Computed values

[r2SCAN+U] monoclinic BaCeMo2O6 (space group P21): energy of formation = -2.76 eV per atom
[r2SCAN+rVV10] RaTiS3 (space group Cmc21): energy of formation = -1.96 eV per atom
[DFT-r2SCAN] SrPS3 (space group P21/c): energy of formation = -1.33 eV per atom
[DFT-r2SCAN] quadruple perovskite CaPd3V4O12: energy of formation = -2.05 eV per atom
[DFT-r2SCAN] tetragonal Y3ZrRh4 (space group P4/mmm): energy of formation = -0.87 eV per atom
[HSEsol] hexagonal RbAu3Se2 (space group P63/mmc): energy of formation = -0.41 eV per atom
[r2SCAN+U+rVV10] monoclinic lithium manganese(III) oxide (LiMnO2) (space group Cm): energy of formation = -2.12 eV per atom [observed: LiMnO2 (Pmmn): formation enthalpy = -839.4 kJ/mol (powder, 300 K)]
[r2SCAN+rVV10] Ba4Bi3 (space group I-43d): energy of formation = -1.17 eV per atom
[r2SCAN+rVV10] rhombohedral strontium nitride iodide (Sr2NI) (space group R-3m), NM calculation: energy of formation = -1.35 eV per atom
[DFT-PBE] hexagonal Mn3Fe9B2P4 (space group P-62m): energy of formation = -0.37 eV per atom
[r2SCAN+U] β-NiUO4: energy of formation = -2.52 eV per atom
[DFT-r2SCAN] hexagonal ordered Hf0.5Ti1.5Al (space group P-6m2): energy of formation = -0.34 eV per atom
[DFT-HSE06] 3R-silver ferrite: energy of formation = -1.13 eV per atom
[DFT-r2SCAN] tetragonal Mg3Cd4Pb5 (space group P4/mmm): energy of formation = -0.03 eV per atom
[r2SCAN+U] triclinic Mn2CrWO6 (space group P1): energy of formation = -2.14 eV per atom
[DFT-HSE06] orthorhombic KSrTaO4 (space group Cmcm): energy of formation = -2.78 eV per atom
[DFT-r2SCAN] tetragonal U5BN4 (space group I4/m): energy of formation = -1.15 eV per atom
[DFT-r2SCAN] hexagonal Cs2AgTeCl (space group P-6m2): energy of formation = -1.36 eV per atom
[r2SCAN+U] orthorhombic BaMn4O5 (space group Immm): energy of formation = -2.13 eV per atom
[r2SCAN+rVV10] Ba2Ca2Bi2O (space group I4/mmm): energy of formation = -1.81 eV per atom
[DFT-r2SCAN] U5N4F (space group P-1): energy of formation = -1.60 eV per atom
[DFT-r2SCAN] tetragonal PbBiO4 (space group P4/mmm): energy of formation = -0.88 eV per atom
[r2SCAN+rVV10] trigonal Ta2CCl2 (space group P-3m1): energy of formation = -1.14 eV per atom
[DFT-r2SCAN] monoclinic cadmium arsenate (Cd3(AsO4)2) (space group C2/m): energy of formation = -1.37 eV per atom [observed: Cd3(AsO4)2 (phase not stated): formation enthalpy = -1934.3 kJ/mol, or -1.5421 eV/atom (298.15 K)]
[r2SCAN0] orthorhombic LuYCl6 (space group Amm2): energy of formation = -2.63 eV per atom
[DFT-PBE] orthorhombic FeAlMoO6 (space group Immm): energy of formation = -1.97 eV per atom
[r2SCAN+rVV10] monoclinic V2SIBr (space group P2/m): energy of formation = -1.11 eV per atom
[DFT-PBEsol] bismuthinite (Bi2S3) (space group Pnma): energy of formation = -0.40 eV per atom [observed: formation enthalpy = -143.1 kJ/mol, or -0.2966 eV/atom (bismuthinite)]
[DFT-r2SCAN] tetragonal LiCuMnS2 (space group P4222): energy of formation = -0.90 eV per atom
[DFT-r2SCAN] tetragonal Zn2GeS4 (space group I-42m): energy of formation = -0.73 eV per atom
[DFT-r2SCAN] tetragonal K2NaAgTe2 (space group P-4m2): energy of formation = -0.98 eV per atom
[DFT-r2SCAN] Ti2O (space group P-3m1): energy of formation = -1.97 eV per atom